Compound, Space group, System, Functional, Result, expt.
Ca₂HfRuO₆, "C2/m, #12", -, SevenNet-0 (machine-learned potential), G_VRH 62.34 GPa; polycrystalline Young's modulus (Hill) 165.4 GPa; polycrystalline Poisson's ratio ν (Hill average) 0.326; polycrystalline longitudinal elastic wave velocity vl 6.316 km s⁻¹; isotropic aggregate VS 3.207 km s⁻¹; elastic Debye temperature θD 461.3 K, -
K₃BaSe₂Br, "P4/mmm, #123", -, PET-OMat-S (machine-learned potential), G_VRH 8.60 GPa; polycrystalline Young's modulus (Hill) 22.60 GPa; elastic stiffness c11 43.96 GPa; elastic stiffness c12 9.62 GPa; elastic stiffness c13 6.22 GPa; elastic stiffness c33 50.10 GPa, -
Al₃P₂As, "P3m1, #156", lattice fixed to that of Ga₃P₂As, GFN1-xTB (tight binding), G_VRH 31.64 GPa; polycrystalline Young's modulus (Hill) 78.13 GPa; elastic stiffness c11 96.88 GPa; elastic stiffness c12 28.95 GPa; elastic stiffness c13 22.01 GPa; elastic stiffness c33 101.9 GPa, -
GeSi4C5, I-4m2, on the lattice of PbSi4C5, GGA-PBEsol, G_VRH 159.4 GPa; polycrystalline Young's modulus (Hill) 351.1 GPa; elastic stiffness c11 386.9 GPa; elastic stiffness c12 -9.62 GPa; elastic stiffness c13 64.10 GPa, -
InGa2N3, P3m1, -, GGA-PBEsol, G_VRH 79.69 GPa; polycrystalline Young's modulus (Hill) 205.6 GPa; elastic stiffness c11 286.5 GPa; elastic stiffness c12 102.3 GPa; elastic stiffness c13 87.35 GPa, -
Ti₄In₂CO, "P3̄m1, #164", -, MACE-MPA-0 (machine-learned potential), G_VRH 64.26 GPa; polycrystalline Young's modulus (Hill) 166.8 GPa; elastic stiffness c11 212.2 GPa; elastic stiffness c12 90.10 GPa; elastic stiffness c13 95.54 GPa; elastic stiffness c33 254.0 GPa, -
ScYN₂, "P4/mmm, #123", -, GGA-PBE, G_VRH 132.8 GPa; polycrystalline Young's modulus (Hill) 317.6 GPa; elastic stiffness c11 351.7 GPa; elastic stiffness c12 78.06 GPa; elastic stiffness c13 89.49 GPa; elastic stiffness c33 346.6 GPa, -
PtNi₃Ge₂Si₂, "Pm, #6", -, MACE-MPA-0 (machine-learned potential), G_VRH 60.47 GPa; polycrystalline Young's modulus (Hill) 159.2 GPa, -
MgCoAu, "Amm2, #38", -, SevenNet-0 (machine-learned potential), G_VRH 24.51 GPa; polycrystalline Young's modulus (Hill) 67.50 GPa, -
silicon-I, -, -, LDA, G_VRH 65.84 GPa; polycrystalline Young's modulus (Hill) 161.0 GPa; elastic stiffness c11 164.0 GPa; elastic stiffness c12 63.12 GPa; elastic stiffness c44 78.71 GPa, "shear modulus 66.5 GPa, Young's modulus 170 GPa (single crystal, bulk value), C11 165.77 GPa (diamond, 298 K, p-type, 410 ohm cm, ultrasound), C12 64 GPa (cubic, single crystal, 298 K), C44 79.6 GPa (cubic, single crystal, 298 K)"
Cs₂LiAlI₆, "P4/mmm, #123", -, MACE-MPA-0 (machine-learned potential), G_VRH 7.21 GPa; polycrystalline Young's modulus (Hill) 18.26 GPa; elastic stiffness c11 31.36 GPa; elastic stiffness c12 9.02 GPa; elastic stiffness c13 7.66 GPa; elastic stiffness c33 14.40 GPa, -
rock-salt vanadium nitride, -, -, GFN1-xTB (tight binding), G_VRH 46.44 GPa; polycrystalline Young's modulus (Hill) 126.9 GPa; elastic stiffness c11 209.0 GPa; elastic stiffness c12 133.2 GPa; elastic stiffness c44 53.21 GPa; polycrystalline Poisson's ratio ν (Hill average) 0.366, "shear modulus 142 GPa (NaCl type), Young's modulus 380 GPa (cubic, 298 K); VN (Fm-3m): C11 533 GPa (film, line-focus acoustic microscopy), C44 133 GPa (film, line-focus acoustic microscopy), Poisson's ratio 0.256 (film, VRH average of measured elastic constants); VN (cubic, Fm-3m): C12 142 GPa (epitaxial single-crystal film on MgO(001), 2.6 um thick, SAW velocity directional variation)"
wurtzite SiGe, P63mc, -, GGA-PBE, G_VRH 54.96 GPa; polycrystalline Young's modulus (Hill) 132.5 GPa; total energy with respect to the P3m1 structure 4.82 meV/atom, -
ordered MgGe₀.₅Si₀.₅O₃, "R3, #146", -, rigid-ion Morse (force field), G_VRH 88.37 GPa; polycrystalline Young's modulus (Hill) 230.2 GPa; elastic stiffness c11 382.4 GPa; elastic stiffness c12 158.6 GPa; elastic stiffness c13 88.76 GPa; elastic stiffness c33 327.3 GPa, -
GaB₂AsSb₂, "P3m1, #156", -, PET-OMat-S (machine-learned potential), G_VRH 34.69 GPa; polycrystalline Young's modulus (Hill) 90.07 GPa; elastic stiffness c11 114.2 GPa; elastic stiffness c12 32.63 GPa; elastic stiffness c13 64.43 GPa; elastic stiffness c33 136.3 GPa, -
wurtzite lithium bromide, -, -, PET-OMAD-S+D3(BJ) (machine-learned potential), G_VRH 4.83 GPa; polycrystalline Young's modulus (Hill) 13.55 GPa; relative energy (rocksalt phase = 0) 56.74 meV/atom; polycrystalline Poisson's ratio ν (Hill average) 0.403; polycrystalline longitudinal elastic wave velocity vl 3.090 km s⁻¹; isotropic aggregate VS 1.246 km s⁻¹, "LiBr (Fm-3m): longitudinal speed of sound 3.62 km/s (at 298 K); LiBr (NaCl structure, Fm-3m): shear modulus 15.02 GPa (polycrystal, 298 K, Voigt-Reuss-Hill average of single-crystal constants, from single-crystal elastic constants), Young's modulus 37.67 GPa (polycrystal, 298 K, Voigt-Reuss-Hill average of single-crystal constants, from single-crystal elastic constants); LiBr (rock salt, Fm-3m): Poisson's ratio 0.253 (295 K, Hill average of single-crystal elastic constants, ultrasonic pulse), transverse speed of sound 2.059 km/s (300 K, Hill average of single-crystal elastic constants, ultrasonic pulse)"